First-principles data

Within DFT (r2SCAN), TcAu2Tl5 (P-6) is found to have a magnetization M of 0.0 Bohr magnetons per atom. TiGeMoO₆ (Pna2₁) was studied in r2SCAN+U, where its magnetization M equals 0.0 Bohr magnetons per atom. Within DFT (r2SCAN), Ba₃Sc₂V₂P₂O₅ (I4/mmm) is found to have a formation energy from the elements of -2.6 eV/atom. CsLiFeCrV₂O₉ (P2₁/m) was studied in DFT (r2SCAN), where its highest magnetic moment on any atom equals 3.83 μB, its net magnetization equals 0.00 T and its magnetic energy difference ΔE = E_other − E_FM (lowest-energy other order) equals -27 meV per magnetic atom. Within DFT (r2SCAN), the (010) surface plane of FeCoNi₄ (Pmmm) is found to have a surface energy γ of 2.6 J m-2. Within r2SCAN+U+rVV10, Mg₄Co₈Si₁₆O₃₉(CN)F₉ (P1) (remark: the magnetic order is undecided) is found to have a magnetization M of 0.3 Bohr magnetons per atom. Within r2SCAN+rVV10, the (101) surface of Cu3In3Ga2P2S6 (P-42c) is found to have a surface energy γ of 0.7 J m-2. Within DFT (r2SCAN), Sr2Mn2P2NH (Cmcm) is found to have a magnetization M of 0.0 Bohr magnetons per atom. MgTi₃Se₆ (P2₁/m) was studied in r2SCAN+rVV10 (remark: the magnetic order is undecided), where its highest magnetic moment on any atom equals 0.84 μB, its net magnetization equals 0.11 T, its magnitude of the spin polarisation of the Fermi-level density of states equals 67 % and its magnetic energy difference ΔE = E_other − E_FM (lowest-energy other order) equals 0.0 meV per magnetic atom. Within DFT (r2SCAN), In₆Mo₇N₁₄ (P6₃/m) is found to have a cell volume per atom of 12 Å3/atom. Within r2SCAN+rVV10, Fe₂SeS₂ (P2₁/c) is found to have a theoretical density of 4.76 g/cm^3, an energy relative to the most stable decomposition products of 86 meV per atom and an atomization energy per atom of 4.16 eV/atom. Within spin-polarised G₀W₀@HSE06 (with r2SCAN+U's spin-orbit coupling added), ZnNi₄O₈ (R3̄m) is found to have a splitting between majority- and minority-spin CBMs (HSE06-based G0W0, SOC included) of 0.00 eV, a HSE06+G0W0 band gap with spin-orbit coupling of 1.63 eV and an energy of the lowest unoccupied d state above the CBM (G0W0 on HSE06, with SOC) of 0.00 eV. Within DFT (r2SCAN), the (112̄0) surface plane of ZnGe(NH₃)₂S₃ (R3) is found to have a surface energy γ of 0.1 J m-2. HP-bismuth oxide was studied in DD-r2SCANH with spin-orbit coupling, where its DD-r²SCANH E_g(min. direct) − E_g(fundamental) equals 0.00 eV. La₂PdAgBi₄ (P4/nmm) was studied in r2SCAN+rVV10, where its cell volume per atom equals 28 Å3/atom. Within DFT (r2SCAN), o'-phosphorus pentoxide (Pnma) is found to have a cell volume per atom of 12 Å3/atom. Experiment gives P2O5 (Pnma) a volume of 11.50 Å³/atom (233 K, diffraction). Within r2SCAN+U, NiFe₂SiO₆ (P1̄) is found to have a theoretical density of 4.65 g/cm^3. LaMo₂O₆ (Pc) was studied in r2SCAN+U, where its theoretical density equals 5.91 g/cm^3 and its energy relative to the most stable decomposition products equals 113 meV per atom. LiYVO4 (P-421m) was studied in r2SCAN+U, where its cell volume per atom equals 11 Å3/atom. Within r2SCAN+rVV10, Sc₃AsO₆ (P2₁/c) is found to have a formation energy from the elements of -3.2 eV/atom. V₆InGa (Pm3̄) was studied in DFT (r2SCAN), where its formation energy from the elements equals -0.1 eV/atom. Within hybrid DFT (HSE06), BaV₂O₂F₈ (P6) (without spin polarization) is found to have a calculated smallest direct band-gap energy E_g,dir of 5.71 eV and a theoretical density of 2.50 g/cm^3. AuBi₂S (P4/mmm) (without spin polarization) was studied in r2SCAN+rVV10, where its formation energy from the elements equals -0.1 eV/atom. Ru35BeO2 (P3m1) was studied in DFT (r2SCAN), where its formation energy from the elements equals -0.2 eV/atom.